Computed values

Compound; Space group; System; experiment; Functional; V/N [Å^3/atom]
alpha-Ti; P63/mmc; -; volume 17.66 Å³/atom (diffraction); PET-OMAD-S (machine-learned potential); 16.7
SnV2; #139; -; -; PBEsol; 15.4
ordered BeMgSe0.5Te1.5; #115; -; -; HSE06; 26.0
HgBa2Ge; #225; -; -; PBEsol; 32.6
LuKO2; #194; -; -; PET-OMAD-S (machine-learned potential); 14.7
rutile tin dioxide; -; +0.8% axial strain in the [110] direction; unstrained SnO2 (P42/mnm): volume 11.92 Å³/atom (diffraction); AM05; 12.3
ordered Sn0.25Si0.25Ge0.5SSe; #12; -; -; r2SCAN+D3(BJ); 21.8
CuPd2Mg6; #164; -; -; TM; 17.1
ordered In0.75Al0.25N; #215; ε_biax = +1% in the (001) plane; -; PBEsol; 14.1
Al2Co3Ge2; #71; ε_biax = +1% in the (100) plane; -; HSE06; 12.7
ordered Si0.5Ge0.125Sn0.375; #160; ε_biax = -1% in the (0001) plane; -; PBEsol; 24.9
Ca2PbSb2; Immm; -; -; LDA; 28.3